Calculated properties

At the optPBE-vdW level, Hg4SeSTe2 [C2, monoclinic] shows an average volume per atom of 33.2 Å^3/atom.

According to r2SCAN+D3(BJ), LaNbO4 [Cmc21] has an average volume per atom of 13.5 Å^3/atom. In experiments on LaNbO4 (C2/c), the volume is 13.85 Å³/atom (diffraction).

According to r2SCAN meta-GGA, Mg2GeS2Te [Cm] has an average volume per atom of 21.2 Å^3/atom.

According to DFT (PBEsol), L12 DyAl3 has an average volume per atom of 18.5 Å^3/atom.

According to SevenNet-0 (machine-learned potential), Au7In2Ga2 [C2/m, monoclinic] has an average volume per atom of 20.5 Å^3/atom.

According to r2SCAN+D3(BJ), Zr2SeTe3 [Pm, monoclinic] has an average volume per atom of 29.7 Å^3/atom.

At the DFT (PBEsol) level, PdCo2Ge2 [P4/mbm, tetragonal] shows an average volume per atom of 12.5 Å^3/atom.

At the r2SCAN+D3(BJ)-ATM+SOC level, K3H2F [Immm] shows an average volume per atom of 20.5 Å^3/atom.

According to MACE-MPA-0 (machine-learned potential), Pb2SrCaTe4 [P2/m, monoclinic] has an average volume per atom of 35.7 Å^3/atom.

According to r2SCAN meta-GGA, CoTi2S4 [C2/m] has an average volume per atom of 15.5 Å^3/atom.

At the MACE-MPA-0 (machine-learned potential) level, LaYbO3 perovskite shows an average volume per atom of 15.1 Å^3/atom. In experiments on LaYbO3 (Pna21), the volume is 14.65 Å³/atom (diffraction).

According to r2SCAN meta-GGA, Mn2FeCo5Ni12 [Pm, monoclinic] has an average volume per atom of 11.0 Å^3/atom.

According to DFT (PBEsol), Fe6SiGe2 [P-62m, hexagonal] has an average volume per atom of 11.7 Å^3/atom.

At the DFT (PBEsol) level, Ru2GeSi [P21] shows an average volume per atom of 13.5 Å^3/atom.

According to DFT (PBEsol), Fe5WSi4 [P4/mmm, tetragonal] has an average volume per atom of 10.7 Å^3/atom.

At the SevenNet-l3i5 (machine-learned potential) level, PdNiCu2 [R-3m, rhombohedral] shows an average volume per atom of 12.6 Å^3/atom.

At the rev-vdW-DF2 level, BaPbO2 [Pmc21] shows an average volume per atom of 19.9 Å^3/atom.

According to HSE06 hybrid DFT, RbAlS2 [Ama2] has an average volume per atom of 32.4 Å^3/atom.

At the HSE06 hybrid DFT level, CdSbO2Cl [P2_1/m, monoclinic] shows an average volume per atom of 18.3 Å^3/atom.

According to DFT (PBEsol), NiPd4Ag3 [Fmmm, orthorhombic] has an average volume per atom of 14.8 Å^3/atom.

According to DFT (PBEsol), ScPdSn [P-62m, hexagonal] has an average volume per atom of 19.0 Å^3/atom.

At the HSE12 level, FeBiO4 [Cmmm, orthorhombic] shows an average volume per atom of 11.8 Å^3/atom.

According to r2SCAN meta-GGA, FeIrPt6 [I4/mmm, tetragonal] has an average volume per atom of 14.8 Å^3/atom.

According to DFT (PBEsol), Mg5STe3Se [Cm, monoclinic] has an average volume per atom of 29.4 Å^3/atom.

At the r2SCAN meta-GGA level, Sr2TiO3F2 [P4/nmm, tetragonal] shows an average volume per atom of 14.0 Å^3/atom.

At the SevenNet-0 (machine-learned potential) level, V5W4Ru [P4/mmm] shows an average volume per atom of 14.4 Å^3/atom.

At the r2SCAN meta-GGA level, Mn2Au4Pd3 [C2/m, monoclinic] (remark: not the ground state) shows an average volume per atom of 16.1 Å^3/atom.

According to r2SCAN meta-GGA, NpFe2Si2 [I4/mmm, tetragonal] (remark: doubtful: it relaxed to a cell whose proportions differ from the given one's by over 8%) has an average volume per atom of 15.9 Å^3/atom.

According to r2SCAN meta-GGA, Zr2N [P-3m1, trigonal] has an average volume per atom of 16.4 Å^3/atom.

According to HSE06 hybrid DFT, La2Zr2O5Te2 [I4/mmm, tetragonal] has an average volume per atom of 21.0 Å^3/atom.

According to rev-vdW-DF2, Ge6TeSeS4 [Cm, monoclinic] has an average volume per atom of 23.3 Å^3/atom.

At the PET-OMAD-S (machine-learned potential) level, Mg2Cd8S6TeSe3 [Pm] shows an average volume per atom of 26.2 Å^3/atom.